Calculations on V_O× in K₅CoSeO₂ (P4/mmm, #123) (36-atom host supercell, chemical potentials taken from the elemental phases) with r²SCAN+rVV10 yield a defect formation enthalpy ΔHf of 6.21 eV.
Calculations on BaSr₄Ca(101) surface (P4/mmm, #123) (13.3 Å thick film) with BEEF-vdW (remark: doubtful: it includes the strain energy of another functional's geometry) yield an E_surf of 0.42 J m-2.
Calculations on WRh₈ (I4/mmm, #139) with GAM (remark: doubtful: it includes the strain energy of another functional's geometry) yield an E_form of -0.10 eV/atom.
With GGA-PBEsol, we obtain for LaY4P5 (Immm) an E_form of -1.64 eV/atom.
With r²SCAN+SOC, we obtain for CaPb (P4/mmm, #123) a calculated electronic band gap of 0.00 eV.
Calculations on V_La× in MgLa₂GeO₆ (R-3, #148) (30-atom supercell) with B3LYP yield a calculated widest gap in the density of states around EF of 4.485 eV, a M_tot per cell of 3 Bohr magnetons and a maximum local spin moment of 0.601 Bohr magnetons.
Calculations on In_Zn in HfCuZn (P31m, #157) (substituted fraction x = 1/9) with r²SCAN yield a DOS near EF (about ±0.4 eV) of 0.515 states/eV per atom.
With HSE, we obtain for Hf₂MoRu(110) surface (P4/mmm, #123) (6.8 Å thick film) a calculated electronic band gap of 0.00 eV.
With GGA-PBEsol, we obtain for LuInO₃(100) surface (Pnma, #62) (11.4 Å thick film) an ionisation energy of 5.85 eV.
With GGA-PBEsol, we obtain for Ni_Si× in Y₂NiAl₄Si₂ (I4/mmm, #139) (36-atom host supercell, chemical potentials taken from the elemental phases) (remark: doubtful: it relaxed to a cell whose proportions differ from the given one's by over 8%) a defect formation enthalpy ΔHf of 0.23 eV.
With r²SCAN, we obtain for LaGa₃(001) surface (C2/m, #12) (6.9 Å thick film) an average nearest-neighbor distance of 2.767 angstrom, a slab thickness between the outermost nuclei of 5.767 angstrom and a minimum distance between any two atoms of 2.588 angstrom.
Calculations on Fe_Zn in Zr₃Zn₄Se (I4/mcm, #140) (substituted fraction x = 1/16) with r²SCAN (remark: doubtful) yield a M_tot per cell of 1.3 Bohr magnetons.
Calculations on the (100) surface of ZrTiSn (I4/mmm) (4.0 Å film) with HSE yield a DOS near EF (about ±0.2 eV) of 0.535 states/eV per atom and a near-EF spin polarization of 11.68 %.
With HSE, we obtain for a neutral Se vacancy (next to 1 Pt and 2 Sn) in a sheet of Sn2PtS4Se2 (27-atom cell) a calculated widest gap in the density of states around EF of 1.752 eV and a calculated energy of the lowest unoccupied state relative to the highest occupied state of 1.752 eV.
Calculations on PdPtGe (P3m1, #156) with LDA yield a DOS near EF (about ±0.2 eV) of 0.291 states/eV per atom.
With MS1, we obtain for WMoSSe₃ (P2/m, #10) (remark: doubtful) a conduction-band effective mass of 0.62 m0.
Calculations on TiV₂Ir (F-43m, #216) with PET-OMat-S (machine-learned potential) (remark: without LO-TO splitting) yield an ω_max(Γ) of 280 cm^-1.
With r²SCAN+SOC, we obtain for the (110) surface of La5PtZn4 (P4/mmm) (7.8 Å film) (remark: doubtful: it includes the strain energy of another functional's geometry) an E_surf of 0.85 J m-2.
Calculations on La₂Pd₆Zn(0001) surface (P-3m1, #164) (11.7 Å thick film) with r²SCAN yield an average nearest-neighbor distance of 2.617 angstrom, a slab thickness between the outermost nuclei of 9.544 angstrom and a minimum distance between any two atoms of 2.500 angstrom.
With r²SCAN+SOC, we obtain for K₄TlInCl₆ (C2/m, #12) an alloy formation enthalpy from the Immm parent compounds K₂TlCl₃ and K₂InCl₃ of -0.066 meV/atom.
Calculations on Pb₇Se₄Te₃ (Cm, #8) with LDA yield a calculated widest gap in the density of states around EF of 0.398 eV and a calculated energy of the lowest unoccupied state relative to the highest occupied state of 0.398 eV.
With r²SCAN, we obtain for Fe₃Ge (Pm-3m, #221) a DOS near EF (about ±0.4 eV) of 0.459 states/eV per atom, a near-EF spin polarization of -3.85 % and a maximum local spin moment of 2.745 Bohr magnetons. Experimentally, Fe3Ge (Pm-3m) has an ordered moment of 2.2 μB (for Fe, by magnetisation measurements).
With r²SCAN, we obtain for MgTaIrZn (F-43m, #216) a cell length a of 6.286 angstrom, a crystal density of 12.38 g cm⁻³, an average nearest-neighbor distance of 2.722 angstrom and a minimum distance between any two atoms of 2.722 angstrom.
With PET-OMat-S+D3(BJ) (machine-learned potential), we obtain for Al2Ga3N3As2 (C2) a V/N of 14.7 Å3/atom.